Computed values

## L12 Mn3Ge (Pm-3m), +2.4% uniaxial strain along [001], other dimensions held
LAK results
density of states within about 0.2 eV of the Fermi energy: 0.961 states/eV per atom
mean Fermi speed: 3.803 10⁵ m/s
degree of spin polarisation around EF: -62.47 %
maximum local spin moment: 3.957 μ_B
observed: unstrained Mn3Ge (Pm-3m): ordered moment 0.87 μB (powder, for Mn, saturation magnetisation per Mn)

## Cs2NaInI4 (P2/m), +1% biaxial strain in the (001) plane
r2SCAN results
strain energy per atom: 0.395 meV/atom
average in-plane stress (tensile positive): 0.131 GPa

## TiHf₂Te₆ (P3̄m1, #164), biaxially strained by -1% in the (0001) plane
rVV10 results
density of states within about 0.2 eV of the Fermi energy: 0.394 states/eV per atom
strain energy per atom: 1.778 meV/atom
average in-plane stress (tensile positive): -0.840 GPa

## GeF₄ (germanium tetrafluoride) (I4̄3m, #217), at 1 GPa
r2SCAN+rVV10 results
atomic volume: 13.5 Å3/atom
observed: GeF4 (I-43m) at ambient pressure: volume 16.50 Å³/atom (diffraction)

## rutile vanadium dioxide
LDA+U results
total magnetic moment per atom: 0.33 μB per atom

## Ti (titanium) (Ibam, #72)
r2SCAN results
cell length a: 4.994 Å
lattice constant b: 7.467 Å
unit cell dimension c: 5.565 Å
D_calc: 4.596 g/cm³
mean nearest-neighbour distance: 2.744 Å
observed: Ti (hcp, P63/mmc): density 4.507 g/cm³ (293 K)

## 1T-silicon ditelluride (P3̄m1, #164), (0001) in-plane biaxial strain of +2.4%, no out-of-plane cell relaxation
rVV10 results
lowest optical phonon frequency at Γ (imaginary shown as negative): 72.30 cm-1

## HfPdAl2 (P4/mmm)
PBEsol results
elastic modulus C13: 100.4 GPa
elastic modulus C33: 191.7 GPa
elastic modulus C44: 92.92 GPa
Drude plasma energy ħω_p averaged over directions: 5.278 eV
intraband plasma frequency ωp (E ∥ ab): 5.371 eV
c-axis Drude plasma frequency: 5.086 eV

## Sn2GeSi2 (R-3m), -0.8% biaxial strain in the (0001) plane
PBEsol results
remark: without LO-TO splitting
highest-frequency Γ mode without LO–TO splitting: 403 cm-1

## TiSiC₂ (P3m1, #156)
TASK results
remark: doubtful
electron effective mass: 0.28 mₑ

## PbBaF₄ (P4/mmm, #123)
PBEsol results
electron effective mass: 0.51 mₑ

## AgGeP (R3m, #160)
PBEsol results
remark: without LO-TO splitting
highest-frequency Γ mode without LO–TO splitting: 431 cm-1

## CrNb₅ (Cmmm, #65), biaxially strained by -1.2% in the (010) plane
PBEsol results
atomic volume: 16.4 Å3/atom

## AgInSe₂ (silver indium selenide) (R3̄m, #166)
LDA results
atomic volume: 21.6 Å3/atom
observed: AgInSe2 (I-42d): volume 27.00 Å³/atom (diffraction)

## Al₄P₃Sb (R3m, #160)
r2SCAN results
lowest optical phonon frequency at Γ (imaginary shown as negative): 59.34 cm-1
directionally averaged lattice thermal conductivity κL at 300 K: 34.93 W m-1 K-1
basal-plane (⊥ c) lattice thermal conductivity at T = 300 K: 45.24 W m-1 K-1
average κL at 300 K (isotopically pure): 35.32 W m-1 K-1

## La₂O₂Te (lanthanum oxytelluride) (I4/mmm, #139)
PBEsol results
theoretical band gap: 2.01 eV

## ZrSi₂C₃ (Imm2, #44), biaxially strained by -3.6% in the (100) plane
r2SCAN results
remark: without LO-TO splitting
highest-frequency Γ mode without LO–TO splitting: 864 cm-1

## PbAuZr (P6̄m2, #187), cell parameters taken from ZrAuGa
PET-OMAD-S (machine-learned potential) results
maximum phonon frequency at Γ (simulation cell): 241.4 cm-1

## LaRhZnGe2 (I-4m2)
SevenNet-l3i5 (machine-learned potential) results
remark: without LO-TO splitting
highest-frequency Γ mode without LO–TO splitting: 214 cm-1

## B₆P (boron subphosphide) (R3̄m, #166), at 5 GPa
PBEsol results
electron effective mass: 0.37 mₑ

## Zr₃TiSSe₇ (P3m1, #156)
r2SCAN+D3(BJ) results
atomic volume: 24.3 Å3/atom

## TiSiO₄ (titanium orthosilicate) (I4̄m2, #119)
mBEEF results
remark: doubtful
electron effective mass: 1.17 mₑ

## TaRb₂FrO₄ (I4̄2m, #121), biaxially strained by -2% in the (001) plane
PBEsol results
lowest optical phonon frequency at Γ (imaginary shown as negative): -47.55 cm-1
mean high-frequency relative permittivity: 2.922
zero-frequency electronic refractive index (directional average): 1.709
birefringence Δn (ne − no): -0.019

## PdIrBaO₆ (P312, #149), biaxially strained by -1.6% in the (0001) plane
MS1 results
theoretical band gap: 0.22 eV